{"compound": "tricadmium diarsenide", "space_group": "I4_1/acd", "method": "SCAN", "volume [A^3/atom]": 25.6, "experiment": "volume = 25.36 Å³/atom (100 K, diffraction)"}
{"compound": "LaFe4Sb12", "space_group": "Im-3", "method": "revPBE", "volume [A^3/atom]": 23.2}
{"compound": "alpha-titanium", "method": "PBE0", "volume [A^3/atom]": 17.2, "experiment": "volume = 17.66 Å³/atom (diffraction)"}
{"compound": "antifluorite Na2S", "space_group": "Fm-3m", "method": "DFT-PBE", "volume [A^3/atom]": 23.6, "experiment": "volume = 23.39 Å³/atom (diffraction)"}
{"compound": "copper diphosphide", "space_group": "P2_1/c", "method": "DFT-HSE06", "volume [A^3/atom]": 16.2, "experiment": "volume = 16.14 Å³/atom (diffraction)"}
{"compound": "RbAg2SbS4", "space_group": "P3_221", "method": "LAK", "volume [A^3/atom]": 28.3, "experiment": "volume = 26.49 Å³/atom (diffraction)"}
{"compound": "K3NaSn3Se8", "space_group": "P4/nbm", "method": "HSEsol", "volume [A^3/atom]": 30.1}
{"compound": "mercury indium selenide", "space_group": "I-4", "method": "DFT-PBEsol", "volume [A^3/atom]": 28.2, "experiment": "volume = 28.00 Å³/atom (diffraction)"}
{"compound": "γ-InSe", "space_group": "R3m", "method": "rVV10", "volume [A^3/atom]": 30.8}
{"compound": "Cu2MnAl Heusler alloy", "space_group": "Fm-3m", "method": "B3LYP", "volume [A^3/atom]": 13.7, "experiment": "volume = 13.17 Å³/atom (diffraction)"}
{"compound": "heazlewoodite (trinickel disulphide)", "method": "DFT (LDA)", "volume [A^3/atom]": 12.5, "experiment": "volume = 13.60 Å³/atom (diffraction)"}
{"compound": "fcc elemental rhodium", "method": "RPBE", "volume [A^3/atom]": 14.3, "experiment": "volume = 13.75 Å³/atom (diffraction)"}
{"compound": "bismuthinite (Bi2S3)", "space_group": "Pnma", "method": "revTPSS", "volume [A^3/atom]": 25.0, "experiment": "volume = 25.11 Å³/atom (diffraction)"}
{"compound": "alpha-molybdic anhydride", "method": "r2SCAN+rVV10", "volume [A^3/atom]": 12.4, "experiment": "volume = 12.68 Å³/atom (293 K, diffraction)"}
{"compound": "Tl2CeP2S7", "space_group": "P21/c", "method": "BLYP", "remark": "it relaxed far from the starting structure", "volume [A^3/atom]": 32.3, "experiment": "volume = 25.06 Å³/atom (175 K, diffraction)"}
{"compound": "BaNd2CuO5", "space_group": "P4/mbm", "method": "DFT-HSE06", "volume [A^3/atom]": 14.6, "experiment": "volume = 14.49 Å³/atom (diffraction)"}
{"compound": "CsCl-type GdRh", "method": "BLYP", "volume [A^3/atom]": 21.8, "experiment": "volume = 20.27 Å³/atom (diffraction)"}
{"compound": "orthorhombic BaBr2", "space_group": "Pnma", "method": "BEEF-vdW", "volume [A^3/atom]": 36.4, "experiment": "volume = 33.90 Å³/atom (diffraction)"}
{"compound": "Ba2GdNbO6", "space_group": "I4/m", "method": "BLYP", "volume [A^3/atom]": 16.1, "experiment": "volume = 15.33 Å³/atom (diffraction)"}
{"compound": "rhombohedral Bi2Te3", "space_group": "R-3m", "method": "BEEF-vdW", "volume [A^3/atom]": 38.3, "experiment": "volume = 33.87 Å³/atom (diffraction)"}
{"compound": "YAB (YAl3(BO3)4)", "space_group": "R32", "method": "revPBE+D3", "volume [A^3/atom]": 9.1, "experiment": "volume = 9.03 Å³/atom (diffraction)"}
{"compound": "CrSb2", "space_group": "Pnnm", "method": "DFT-PBE", "volume [A^3/atom]": 23.1, "experiment": "volume = 22.59 Å³/atom (diffraction)"}
{"compound": "NaCl-type barium monotelluride", "method": "revPBE", "volume [A^3/atom]": 45.5, "experiment": "volume = 42.62 Å³/atom (diffraction)"}
{"compound": "α-MoSi2", "space_group": "I4/mmm", "method": "r2SCAN, at 300 K with vibrations", "volume [A^3/atom]": 13.5, "experiment": "volume = 13.42 Å³/atom (diffraction)"}
{"compound": "cubic CoSe2", "space_group": "Pa-3", "method": "DFT-r2SCAN", "volume [A^3/atom]": 17.0, "experiment": "volume = 16.76 Å³/atom (diffraction)"}
{"compound": "sodium wolframate", "space_group": "Fd-3m", "method": "BEEF-vdW", "volume [A^3/atom]": 14.2, "experiment": "volume = 13.59 Å³/atom (298 K, diffraction)"}
{"compound": "CaB4O7", "space_group": "P21/c", "method": "AM05", "volume [A^3/atom]": 10.1}
{"compound": "tetragonal AISe", "method": "PBE+D3", "volume [A^3/atom]": 27.8, "experiment": "volume = 27.27 Å³/atom (diffraction)"}
{"compound": "rock-salt rubidium chloride", "space_group": "Fm-3m", "method": "PBE+D3", "volume [A^3/atom]": 35.7, "experiment": "volume = 35.63 Å³/atom (diffraction)"}
{"compound": "alpha-MnMoO4", "space_group": "C2/m", "method": "SCAN", "volume [A^3/atom]": 14.0, "experiment": "volume = 14.23 Å³/atom (diffraction)"}
{"compound": "KInSe2", "space_group": "C2/c", "method": "r2SCAN+D4", "volume [A^3/atom]": 31.7, "experiment": "volume = 31.17 Å³/atom (diffraction)"}
{"compound": "hcp technetium", "space_group": "P6_3/mmc", "method": "DFT-PBEsol", "volume [A^3/atom]": 14.0, "experiment": "volume = 14.30 Å³/atom (diffraction)"}